At the HSE06 level, h-scandium nitride [P63/mmc] shows a calculated band gap Eg of 1.49 eV. Measurements on ScN (rock salt, Fm-3m) find a band gap of 1.2 eV (ARPES). According to PBE, Zr2PbSnO6 [Pmm2] has a formation enthalpy of -2.43 eV atom⁻¹. According to MACE-MPA-0 (machine-learned potential), AlAgCu2 [Fm-3m] has a softest optical mode frequency at q = 0 (negative if unstable) of 133.0 cm^-1. According to MACE-MPA-0+D3(BJ) (machine-learned potential), WMoS3Te [Imm2] (-2.25% biaxial strain in the (010) plane, other dimensions held) has an E(ε) − E(0) of 17.25 meV per atom and a half-trace of the in-plane stress tensor (compression negative) of -6.675 GPa. According to LDA, merenskyite (palladium ditelluride) has a density of states within about 0.2 eV of the Fermi energy of 0.482 states/eV per atom and a Fermi velocity averaged over the Fermi surface of 6.809 10⁵ m/s. At the rigid-ion Morse (force field) level, ZnCaO2 [R3m] (remark: without LO-TO splitting) shows an ω_max(Γ) of 633 cm^-1. According to PET-OMat-S (machine-learned potential), IrHfSi [P-62m] (remark: without LO-TO splitting) has an ω_max(Γ) of 382 cm^-1. According to PBEsol, Zn3Mg4O7 [R-3m] (+0.75% uniaxial strain parallel to [0001]) has an atomic volume of 9.6 Å³/atom. At the PBEsol level, Al4P3Sb [Cm] (+3.6% shear strain between [010] and [001]) shows a harmonic average of the effective mass of holes over crystal directions of 0.281 m0, an E(ε) − E(0) of 3.950 meV per atom and a σ_shear of 1.568 GPa. According to PBE, Ti2S2Te [I41md] has a calculated band gap Eg of 0.00 eV. At the GW (G0W0@PBE) level, cubic barium zirconate [Pm-3m] (external pressure of 5 GPa) shows a calculated band gap Eg of 4.72 eV. When BaZrO3 (cubic perovskite, Pm-3m) at ambient pressure is measured, the band gap is 4.74 eV (UV-visible transmittance). According to PBEsol, AlFeLa2O6 [Fm-3m] (remark: doubtful: the run may have ended in a false, metastable or unconverged electronic or spin state) has a formation enthalpy of -2.89 eV atom⁻¹. At the r2SCAN level, Cr6PSb5 [R32] shows a density of states within about 0.4 eV of the Fermi energy of 0.450 states/eV per atom, a spin polarisation in the vicinity of the Fermi level of 27.77 % and a largest local magnetic moment (spin contribution) of 3.083 μ_B. At the PBEsol level, GeSi3O8 [C2] (external pressure of 8 GPa) shows an atomic volume of 11.2 Å³/atom. According to rev-vdW-DF2, rocksalt titanium nitride [Fm-3m] (remark: without LO-TO splitting) has an ω_max(Γ) of 525 cm^-1. At the r2SCAN level, InCu [P4/mmm] (Cmmm symmetry prior to relaxation) (remark: doubtful: it includes the strain energy of another functional's geometry) shows a ΔE relative to P4/mmm of -1.91 meV per atom.